Calculated properties

| compound | space group | case | expt. | method | remark | result |
|---|---|---|---|---|---|---|
| C16 Al2Cu | - | - | volume = 14.96 Å³/atom (diffraction) | EAM (force field) | - | V/N 15.8 Å^3/atom |
| BaSrAuZn | R3m | - | - | HSE12+SOC | - | V/N 38.1 Å^3/atom |
| Ti4ZnInC2 | P-6m2 | - | - | HSE06 | - | DOS within ~0.2 eV of EF 0.387 states/eV per atom; modulus of rigidity (Hill average) 90.53 GPa; aggregate Young's modulus Y (VRH) 222.8 GPa; elastic constant C11 313.8 GPa; elastic constant C12 80.19 GPa; elastic constant C13 52.87 GPa |
| Ca2AuIn | P4/mmm | - | - | r2SCAN | - | DOS within ~0.2 eV of EF 0.582 states/eV per atom |
| KAg2PTe4 | I-42m | - | - | PBEsol | - | lowest zone-center optical phonon frequency (negative if imaginary) -33.10 cm^-1 |
| HfRuI6 | P-31m | biaxially strained by +1.5% in the (0001) plane | - | HSE06+D3 | - | calculated band gap Eg 2.41 eV |
| ScPtCuIn | F-43m | - | - | optB88-vdW | - | heat of formation -0.68 eV atom⁻¹ |
| Lu2AlSi2 | Immm | - | - | AM05 | - | DOS within ~0.2 eV of EF 0.441 states/eV per atom |
| GaAl2Sb3 | P3m1 | at 2 GPa | - | evGW0@r²SCAN | - | calculated smallest direct gap 1.549 eV |
| TaNbPt | Fmmm | - | - | PBEsol | - | calculated band gap Eg 0.00 eV |
| CoAsS | P213 | - | CoAsS (cobaltite, Pca21): band gap = 0.6 eV (298 K) | PBEsol | - | calculated band gap Eg 0.86 eV |
| ordered Mg0.25Hg0.25Zn0.5Se | R3m | - | - | r²SCAN-L | - | directionally averaged hole effective mass (harmonic mean) 0.306 mₑ |
| ordered K0.5Rb0.5HF2 | I422 | - | - | LDA | - | calculated smallest direct gap 7.062 eV |
| HfSnO4 | C2/c | under biaxial strain of +1.5% in the (100) plane, other dimensions fixed | - | PBEsol | - | calculated smallest direct gap 2.974 eV |
| D022 VNi3 | I4/mmm | +2.25% shear strain between [100] and [001] | - | PET-OMat-S (machine-learned potential) | without LO-TO splitting | maximum zone-center phonon frequency (no LO-TO splitting) 269 cm^-1 |
| CdIn2SiAs3P | Cm | - | - | HSE06 | - | heat of formation -0.28 eV atom⁻¹ |
| HgScAu2Si2 | P-6m2 | - | - | PET-OMAD-S (machine-learned potential) | - | heat of formation -0.39 eV atom⁻¹ |
| Cu2CdGeS2Se2 | Fmm2 | biaxially strained by -3.6% in the (001) plane | - | PBEsol | without LO-TO splitting | maximum zone-center phonon frequency (no LO-TO splitting) 346 cm^-1 |
| VZn2Al | P4/mmm | - | - | PBEsol | - | lowest zone-center optical phonon frequency (negative if imaginary) 166.8 cm^-1 |
| Ga2AlBN4 | P-42m | +1.5% shear strain between [100] and [001] | - | r2SCAN | - | strain energy Es 1.351 meV per atom; τ 2.977 GPa |
| LuCoPO | P4/nmm | +1.5% biaxial strain in the (001) plane | - | HSE06 | - | V/N 14.1 Å^3/atom |
| BaTl2S4 | Cccm | - | - | PET-OMat-S (machine-learned potential) | - | modulus of rigidity (Hill average) 12.75 GPa; aggregate Young's modulus Y (VRH) 32.87 GPa; Poisson's ratio νH in the Hill approximation 0.289; longitudinal wave velocity of the polycrystalline aggregate 2.852 km s⁻¹; S-wave velocity of the polycrystalline material 1.555 km s⁻¹; Debye temperature from elastic constants 165.6 K |
| Na2Se | P-3m1 | - | - | PBEsol | without LO-TO splitting | maximum zone-center phonon frequency (no LO-TO splitting) 181 cm^-1 |
| AuPd | Pmma | on the lattice of AuAg | - | r²SCAN+rVV10 | - | DOS within ~0.4 eV of EF 0.824 states/eV per atom |